Q: What does MACE-MPA-0 (machine-learned potential) give for tetragonal Sr$_{2}$ScNbO$_{6}$ in P4/mmm, #123?
A: The volume is 14 Å³/atom.

Task: estimate the r²SCAN+rVV10 result for orthorhombic LiSn$_{2}$B$_{4}$ in Amm2, #38.
Answer: calculated band gap 0.0 eV

Task: estimate the PET-OMat-S (machine-learned potential) result for ZrTi3Si4 in Cmc21.
Answer: formation energy -0.8 eV/atom

Task: estimate the PBE result for tetragonal ordered PbS$_{0.2}$Te$_{0.8}$ in I4/mmm, #139.
Answer: lattice constant a 4.583 Å, lattice constant c 32.27 Å, density 7.734 g/cm³, mean distance to the nearest neighbour 3.154 Å, shortest distance from Pb to its first shell of neighbours 2.981 Å and longest distance from Pb to its first shell of neighbours 3.386 Å

Task: estimate the PBE result for cubic ordered Mg$_{2}$Ge$_{0.5}$Si$_{0.5}$O$_{4}$ in F-43m, #216 (with the lattice vectors of Mg$_{4}$PbSiO$_{8}$).
Answer: mean electronic relative permittivity 3.328, long-wavelength refractive index (mean over directions) 1.824 and birefringence (extraordinary less ordinary index) 0.000

Task: estimate the GFN1-xTB (tight binding) result for monoclinic Si$_{2}$CGe in Cm, #8 (under +3.6% shear between [010] and [001]).
Answer: density of states within about 0.2 eV of the Fermi level 0.053 states/eV per atom, energy relative to the unstrained cell 4.575 meV/atom and shear stress 2.501 GPa

Q: What does PBE give for wurtzite CdSe in P63mc (-1% uniaxial strain along [0001])?
A: The volume is 30 Å³/atom.
In experiments on unstrained CdSe (P63mc), the volume is 28.05 Å³/atom (diffraction).

Task: estimate the SevenNet-0 (machine-learned potential) result for rhombohedral ordered ZnGa$_{0.5}$Al$_{1.5}$O$_{4}$ in R-3m, #166 (remark: without LO-TO splitting).
Answer: highest zone-center phonon 710 cm-1

Task: estimate the HSE06@PBE result for scheelite-type NaO$_{4}$I ((001) in-plane biaxial strain of -3%).
Answer: calculated band gap 3.9 eV

Task: estimate the PBE result for orthorhombic ordered TiSi$_{0.75}$Ge$_{0.25}$ in Fmmm, #69.
Answer: volume 15 Å³/atom

Q: What does PBE give for rock-salt titanium(III) nitride (-2.4% [111] uniaxial strain) (remark: without LO-TO splitting)?
A: The highest zone-center phonon is 524 cm-1.

Q: What does PBE+D3(BJ) give for trigonal ZrSnS$_{2}$Se$_{2}$ in P3m1, #156 (-2% [1-100] uniaxial strain)?
A: The lattice constant a is 3.668 Å, the lattice constant c is 11.86 Å, the density is 5.131 g/cm³, the mean distance to the nearest neighbour is 2.600 Å, the shortest distance from Sn to its first shell of neighbours is 2.576 Å and the longest distance from Sn to its first shell of neighbours is 2.691 Å.

Task: estimate the GFN1-xTB (tight binding) result for monoclinic ordered Sn$_{0.75}$Ge$_{0.25}$ in C2/m, #12 (-0.75% [100] uniaxial strain) (remark: doubtful: it relaxed to a cell whose proportions differ from the given one's by over 8%).
Answer: volume 21 Å³/atom

Q: What does vdW-DF-cx give for monoclinic CdMnS$_{2}$ in Cm, #8 (with the lattice vectors of CdZnS$_{2}$)?
A: The magnetic moment is 1.2 μB/atom.

Task: estimate the rev-vdW-DF2 result for hexagonal MoSeTe in P6$_{3}$mc, #186.
Answer: elastic constant C13 12.94 GPa, elastic constant C33 52.29 GPa, elastic constant C44 19.31 GPa and Poisson's ratio (Hill average) 0.205

Task: estimate the PBEsol result for cubic Pr$_{2}$NiTiO$_{6}$ in Fm-3m, #225 (pressurized to 8 GPa).
Answer: volume 11 Å³/atom

Task: estimate the PBEsol result for monoclinic Ge$_{4}$WPbO$_{8}$ in P2/m, #10.
Answer: formation energy -1.3 eV/atom

Q: What does LDA give for orthorhombic ordered CrSe$_{0.5}$Te$_{0.5}$ in Amm2, #38?
A: The density of states within about 0.4 eV of the Fermi level is 0.666 states/eV per atom and the largest spin moment on one atom is 3.641 μB.

Q: What does PBEsol give for Heusler TiFe$_{2}$Sn ((001) plane strained biaxially by -2.4%, remaining dimensions unchanged)?
A: The lowest optical phonon at the zone centre (negative if imaginary) is 243.4 cm⁻¹.

Task: estimate the SevenNet-l3i5+D3(BJ) (machine-learned potential) result for cubic Cs$_{2}$TlBiBr$_{6}$ in Fm-3m, #225.
Answer: volume 42 Å³/atom

Q: What does PBEsol give for tetragonal K$_{2}$SbNbO$_{6}$ in P4/mmm, #123 ((001) in-plane biaxial strain of -0.8%)?
A: The volume is 12 Å³/atom.

Q: What does r²SCAN give for KAuS in Cmcm (-2.4% uniaxial strain along [001], other dimensions held)?
A: The hole mass (harmonic mean over directions) is 0.901 m_e.

Task: estimate the GFN1-xTB (tight binding) result for trigonal GaIn$_{5}$N$_{6}$ in P3m1, #156 (-2.4% [0001] uniaxial strain).
Answer: energy relative to the unstrained cell 3.355 meV/atom and uniaxial stress, positive in tension -2.638 GPa

Task: estimate the PBE+U result for orthorhombic BaEuHg$_{2}$S$_{4}$ in Pmc2$_{1}$, #26.
Answer: formation energy -1.4 eV/atom

Q: What does PBE give for triclinic cupric tungstate (CuWO$_{4}$) in P-1, #2?
A: The largest spin moment on one atom is 0.610 μB.
Experimentally, it has an ordered moment of 0.67 μB (triclinic cuproscheelite, for Cu).

Q: What does r²SCAN give for TiNb3O8 in Immm?
A: The density of states within about 0.4 eV of the Fermi level is 0.346 states/eV per atom.

Q: What does LDA give for tetragonal CuMnSb in I-4m2, #119 (+2% [110] uniaxial strain)?
A: The density of states within about 0.4 eV of the Fermi level is 0.321 states/eV per atom and the largest spin moment on one atom is 4.334 μB.
In the lab, unstrained CuMnSb (F-43m) shows an ordered moment of 3.8 μB (single crystal, for Mn, single-crystal neutron diffraction at low temperature).

Q: What does PBEsol give for orthorhombic Ta$_{2}$IrCo$_{5}$ in Amm2, #38 ((010) in-plane biaxial strain of -3.6%)?
A: The longest distance from Ta to its first shell of neighbours is 2.710 Å and the strain normal to the (010) plane is 3.803 %.

Task: estimate the PBEsol result for trigonal GaAl$_{2}$As$_{3}$ in P3m1, #156 (with the lattice vectors of GaAl$_{2}$P$_{3}$).
Answer: bulk modulus 115 GPa

Task: estimate the LDA+U result for Mn2ZrSnO6 in R3.
Answer: magnetic moment 0.0 μB/atom

Q: What does r²SCAN+rVV10 give for hexagonal carborundum (SiC) in P-6m2, #187 ((0001) plane strained biaxially by +3.6%, remaining dimensions unchanged)?
A: The energy relative to the unstrained cell is 73.62 meV/atom and the mean in-plane stress, positive in tension is 21.49 GPa.

Q: What does SevenNet-l3i5 (machine-learned potential) give for cubic VFeNiGe in F-43m, #216?
A: The bulk modulus is 222 GPa.